When HfZrSnC (P-6m2) is calculated with PET-OMAD-S (machine-learned potential) (remark: without LO-TO splitting), the maximum zone-center phonon frequency (no LO-TO splitting) is 584 cm^-1.

When Zr2PtH2 (I4/mmm) is calculated with vdW-DF2 (remark: without LO-TO splitting), the maximum zone-center phonon frequency (no LO-TO splitting) is 1112 cm^-1.

We ran r²SCAN on YAu (Cmcm) (remark: without LO-TO splitting) and found that its maximum zone-center phonon frequency (no LO-TO splitting) is 156 cm^-1.

When MgMoN2 (P63/mmc) (+2% uniaxial strain along [0001]) is calculated with r²SCAN (remark: without LO-TO splitting), the maximum zone-center phonon frequency (no LO-TO splitting) is 777 cm^-1.

We ran HSE on Mg4PdSn (I422) (remark: without LO-TO splitting) and found that its maximum zone-center phonon frequency (no LO-TO splitting) is 254 cm^-1.

We ran PET-MAD-S 1.6 (machine-learned potential) on MgAg2GeSe4 (I-4) (+1.6% uniaxial strain along [100], other dimensions held) (remark: without LO-TO splitting) and found that its maximum zone-center phonon frequency (no LO-TO splitting) is 278 cm^-1.

We ran GGA-PBEsol on ordered Sr0.5Ca1.5Ga (P4mm) (remark: without LO-TO splitting) and found that its maximum zone-center phonon frequency (no LO-TO splitting) is 182 cm^-1.

We ran GGA-PBEsol on RbLiO (F-43m) (remark: without LO-TO splitting) and found that its maximum zone-center phonon frequency (no LO-TO splitting) is 268 cm^-1.

When Cd2HgSe3 (Cc) (-1.5% biaxial strain in the (001) plane) is calculated with r²SCAN (remark: without LO-TO splitting), the maximum zone-center phonon frequency (no LO-TO splitting) is 193 cm^-1.

When Ba2InPO6 (Fm-3m) ((001) biaxial strain, ε = +2.25%) is calculated with GGA-PBEsol (remark: without LO-TO splitting), the maximum zone-center phonon frequency (no LO-TO splitting) is 717 cm^-1.

Measurements on RbPtF6 (R-3) find a highest zone-centre phonon of 639 cm⁻¹ (powder, 295 K, Raman). When RbPtF6 (R-3m) is calculated with SevenNet-l3i5 (machine-learned potential) (remark: without LO-TO splitting), the maximum zone-center phonon frequency (no LO-TO splitting) is 553 cm^-1.

When Pb2Zn3S2Se3 (R3m) is calculated with r²SCAN (remark: without LO-TO splitting), the maximum zone-center phonon frequency (no LO-TO splitting) is 307 cm^-1.

When BaTiNb2O8 (P-3m1) is calculated with r²SCAN (remark: without LO-TO splitting), the maximum zone-center phonon frequency (no LO-TO splitting) is 961 cm^-1.

We ran r²SCAN on ordered Cd0.8Hg0.2Se0.2Te0.8 (I-4) (remark: without LO-TO splitting) and found that its maximum zone-center phonon frequency (no LO-TO splitting) is 171 cm^-1.

When Sr2CaO2ClBr (I4mm) is calculated with GGA-PBEsol (remark: without LO-TO splitting), the maximum zone-center phonon frequency (no LO-TO splitting) is 543 cm^-1.

When ordered MgSiP0.5Sb0.5As (C2) ((001) biaxial strain, ε = +1.5%) is calculated with r²SCAN (remark: without LO-TO splitting), the maximum zone-center phonon frequency (no LO-TO splitting) is 434 cm^-1.